Q: What does SevenNet-0+D3(BJ) (machine-learned potential) give for the (110) surface of half-Heusler ScNiSb (F-43m) (10.7 Å film)?
A: The surface energy is 1.5 J/m².

Task: estimate the AM05 result for the (001) surface of α-Sn (Fd-3m) (11.6 Å film, hydrogen-capped).
Answer: theoretical minimum direct energy gap 0.440 eV
When bulk Sn (Fd-3m) is measured, the band gap is 0 eV (at an unstated temperature).

Q: What does r2SCAN+D3(BJ) give for W$_2$MoS$_6$ (#8)?
A: The theoretical band gap E$_g$ is 1.1 eV.

Task: estimate the DFT-PBE result for Rh$_2$Co$_3$CuNi$_2$ (#42).
Answer: net magnetization 1.0 μB/atom

Q: What does r2SCAN+D3(BJ) give for a sheet of SiSSe (P3m1) (2 layers)?
A: The hole effective mass (harmonic mean over directions) is 0.402 m_0.

Task: estimate the DFT-PBEsol result for the point defect Y$_{Ca}$ in CaSi$_2$ (#12) (1 in 12).
Answer: substitution energy E$_{sub}$ -0.3 eV

Q: What does PBE0@PBE give for a freestanding sheet of Mo$_2$SSe$_3$ (#12) (2 layers)?
A: The theoretical band gap E$_g$ is 2.2 eV.

Q: What does rev-vdW-DF2 give for ZnSnAsP (Cc)?
A: The average volume per atom is 25 Å³/atom.